Computed values

r2SCAN gives ordered ZnS₀.₇₅Se₀.₂₅ (P3m1) a calculated band-gap energy of 2.2 eV.
optB88-vdW predicts that KScZr₂O₆ (P4/mmm) has a calculated band-gap energy of 1.7 eV.
PBE predicts that GeSiN₂O (Cc) (+1.5% biaxial (100) strain at constant perpendicular cell length) has a calculated band-gap energy of 3.4 eV.
r²SCAN+rVV10 predicts that Sr2ZrRuO6 (P4/mmm) (remark: not the ground state) has a calculated band-gap energy of 0.0 eV.
HSE06@PBE gives MoSeTe (P-3m1) (ε_biax = +1% in the (0001) plane) a calculated band-gap energy of 0.8 eV.
r2SCAN gives cubic perovskite SrNbO3 (Pm-3m) a calculated band-gap energy of 0.0 eV.
Experiment gives BiSCl (Pnma) a band gap of 1.89 eV (experimental value quoted from Springer Materials). LDA gives demicheleite-(Cl) (bismuth thiochloride) (Pnma) a calculated band-gap energy of 1.6 eV.
WC gives bismuth monotelluride (R-3m) (ε_biax = +1% in the (0001) plane) a calculated band-gap energy of 0.0 eV.